Simulation summary

GGA-PBEsol predicts that tungstia (Pm-3m, No. 221) ((110) biaxial strain, ε = -3%) has an E(ε) − E(0) of 37.90 meV/atom and a mean in-plane normal stress in the tension-positive convention of -15.44 GPa.
PBE+D3(BJ) gives ordered AlSe0.5S0.5 (P21/m, No. 11) a minimum optical phonon frequency ω_min at the Γ point (imaginary modes negative) of 64.44 cm-1.
GGA-PBEsol predicts that chalcopyrite CGSe (+3% strain applied along the [110] axis) has a volume of 21.8 Å³ per atom. As measured, unstrained CuGaSe2 (I-42d) has a volume of 21.76 Å³/atom (293 K, diffraction).
GGA-PBE gives Zn3Ga (Immm, No. 71) a volume of 16.5 Å³ per atom.
r²SCAN gives eskolaite (chromium sesquioxide) ((0001) biaxial strain, ε = -3%) a calculated bandgap energy of 2.40 eV. In the lab, unstrained Cr2O3 (eskolaite, R-3c) shows a band gap of 3.5 eV.
PBE0 gives ordered Mg0.2Zn0.8S (R3m, No. 160) ((0001) biaxial strain, ε = +3%) a calculated Eg (direct) of 3.711 eV.
SevenNet-0 (machine-learned potential) predicts that In4O4SeS (P-6m2) (+1% biaxial strain in the (0001) plane) has an E(ε) − E(0) of 1.595 meV/atom and a mean in-plane normal stress in the tension-positive convention of 1.595 GPa.
GGA-PBEsol predicts that zinc-blende Si0.5Ge0.5 has a ΔHf of 0.03 eV/atom.
PET-MAD-S 1.6 (machine-learned potential) predicts that MoCu5 (P6322, No. 182) has a minimum optical phonon frequency ω_min at the Γ point (imaginary modes negative) of 60.11 cm-1.
GGA-PBE predicts that ZrSi2C3 (P63mc, No. 186) has a conduction-band effective mass of 0.50 mₑ.
PET-OMat-S (machine-learned potential) predicts that RbKCuBr4 (I-4m2, No. 119) (remark: without LO-TO splitting) has a highest Γ-point phonon frequency of 214 cm-1.
SevenNet-0 (machine-learned potential) predicts that HfZrNb2N4 (P2/m) has a polycrystalline shear modulus in the Voigt-Reuss-Hill approximation of 65.71 GPa and a VRH Young's modulus of 181.6 GPa.
MACE-MPA-0 (machine-learned potential) gives YInSi2O7 (C2, No. 5) a ΔHf of -2.89 eV/atom.
PBE+D3 predicts that Ba2HgSnH8 (P4mm, No. 99) has a D(E) averaged from about 0.4 eV below to about 0.4 eV above EF of 0.097 states/eV per atom.
GGA-PBEsol predicts that zinc-blende SrO (F-43m) has a total energy with respect to the NaCl-type structure of 183.2 meV/atom.
GGA-PBEsol predicts that Pt3Pd (Cmmm, No. 65) (+0.5% strain applied along the [100] axis) has a maximum first-shell bond length around palladium of 2.783 Å and a mean transverse normal strain of -0.194 %.
SevenNet-0 (machine-learned potential) gives NdSH (P4/nmm, No. 129) a bulk modulus B of 90 GPa.
MACE-MPA-0 (machine-learned potential) predicts that CaOsS3 (I4/mcm, No. 140) has a polycrystalline shear modulus in the Voigt-Reuss-Hill approximation of 30.34 GPa, a VRH Young's modulus of 83.23 GPa, an elastic modulus C11 of 190.0 GPa, an elastic modulus C12 of 86.91 GPa, an elastic modulus C13 of 62.30 GPa and an elastic modulus C33 of 174.6 GPa.
Stillinger-Weber (force field) predicts that Cd7S5Se2 (I-4m2, No. 119) has a polycrystalline shear modulus in the Voigt-Reuss-Hill approximation of 38.22 GPa, a VRH Young's modulus of 94.23 GPa, an elastic modulus C11 of 112.3 GPa, an elastic modulus C12 of 26.44 GPa, an elastic modulus C13 of 37.54 GPa and an elastic modulus C33 of 101.5 GPa.
SevenNet-0 (machine-learned potential) gives Cu2ZnSnSe4 (I-42m) (-0.8% biaxial strain in the (001) plane) a volume of 23.8 Å³ per atom. As measured, unstrained Cu2ZnSnSe4 (I-42m) has a volume of 22.93 Å³/atom (diffraction).
GGA-PBEsol predicts that YScAlN3 (Amm2, No. 38) (12 GPa) has a calculated Eg (direct) of 0.366 eV.
GGA-PBE gives SnHf3Ge4 (P3m1, No. 156) a ΔHf of 0.17 eV/atom.
GGA-PBE predicts that IrAu (Pm-3m) has a D(E) averaged from about 0.2 eV below to about 0.2 eV above EF of 1.557 states/eV per atom, a ⟨vF⟩ of 3.664 10⁵ m/s, a direction-averaged Drude plasma frequency of 7.377 eV and a mean ρ0 × λ over crystal directions of 4.852 10⁻¹⁶ Ω m².
HSE06@PBE predicts that KSbS2 (C2/c, No. 15) ([001], [010] shear strain component = +2.25%) has a calculated bandgap energy of 2.28 eV. When unstrained KSbS2 (C2/c) is measured, the band gap is 1.67 eV (polycrystal, 300 K, database entry flagged as not calculated).